Computed values

With HSE06@PBE, we obtain for the (110) surface of ordered Cd0.5Zn0.5Te [I-42d, tetragonal] (8.9 Å thick layer) a calculated E_gap of 2.4 eV.
With LDA+U, we obtain for ScAlTaVO8 [I-4] a hole effective mass m_h* harmonically averaged over directions of 1.542 m_e.
Calculations on the yttrium germanide YGe3 [C2/c, monoclinic] with GGA-PBEsol yield a density of electronic states g(E) within roughly 0.4 eV on either side of the Fermi level of 0.329 states/eV per atom.
With GGA-PBEsol, we obtain for the (11-20) surface of indium gallium antimonide In2GaSb3 [P3m1, trigonal] (6.8 Å thick layer) an electron affinity (EA) of 4.5 eV.
With MACE-MPA-0 (machine-learned potential), we obtain for a neutral vacant Al site (Va_Al) in magnesium copper aluminum oxide MgCuAl4O8 [F-43m, cubic] (28-atom cell, μ_i = μ_i(pure element)) an energy of formation of 10.7 eV.
Experiment gives WSSe (P3m1) an optical gap of 1.9 eV (film, 1 layer, 0 K, photoluminescence). With PBE+D3(BJ), we obtain for a Cl-for-Se substitution (Cl_Se) (site 2 of 4) in WSSe [P3m1, trigonal] (site fraction 1/12) a calculated largest E_g near the Fermi energy of 0.528 eV and a calculated highest occupied to lowest unoccupied eigenvalue gap of 0.000 eV.
Calculations on a neutral native As interstitial (As_i) in cubic boron monoarsenide (As-rich limit, 54-atom supercell) with PBE+D3(BJ) (remark: doubtful: it includes the strain energy of another functional's geometry) yield an energy of formation of 7.9 eV.
With GGA-PBEsol, we obtain for neutral O at an interstitial site (O_i) in titanium germanide Ti5Ge3 [P63/mcm, hexagonal] (32-atom supercell) a density of electronic states g(E) within roughly 0.4 eV on either side of the Fermi level of 0.695 states/eV per atom.
Calculations on a 2D slab of MoSeTe [R3m, rhombohedral] (2 ML) with PBE+D3(BJ) (remark: doubtful) yield an electron affinity (EA) of 3.4 eV.
With LDA, we obtain for a film, in (110) orientation, of intermetallic NbRh (approx. thickness 8 Å, Cu instead of the outermost Rh) a density of electronic states g(E) within roughly 0.2 eV on either side of the Fermi level of 1.090 states/eV per atom.
Calculations on intermetallic YCoGa5 [P4/mmm, tetragonal] with GGA-PBEsol yield a density of electronic states g(E) within roughly 0.4 eV on either side of the Fermi level of 0.347 states/eV per atom.
Calculations on the (100) surface of WGeSi [Cmcm] (9.2 Å film) with LDA (remark: doubtful: it includes the strain energy of another functional's geometry) yield a surface energy γ of 2.3 J/m^2.
With MACE-MPA-0 (machine-learned potential), we obtain for a neutral native Ge interstitial (Ge_i) in zinc blende Si0.5Ge0.5 (Ge-rich limit, 54-atom supercell) an energy of formation of 2.6 eV.
Calculations on the (010) surface of cobalt nickel aluminum arsenide CoNiAlAs [Pmc21, orthorhombic] (17.1 Å thick layer) with AM05 yield a calculated E_gap of 0.0 eV.
Calculations on a Bi-for-Se substitution (Bi_Se) (site 6 of 7) in ordered PtS0.6Se1.4 [P3m1, trigonal] (site fraction 1/21) with rev-vdW-DF2 yield an energy of substitution of 0.5 eV.
Experiment gives the (110) surface of GaAs (F-43m) a surface energy of 0.76 J/m² (single crystal, (110) face, double cantilever beam). With GGA-PBEsol, we obtain for the (110) surface of GaAs (gallium monoarsenide) (8.0 Å thick layer) a surface energy γ of 0.7 J/m^2.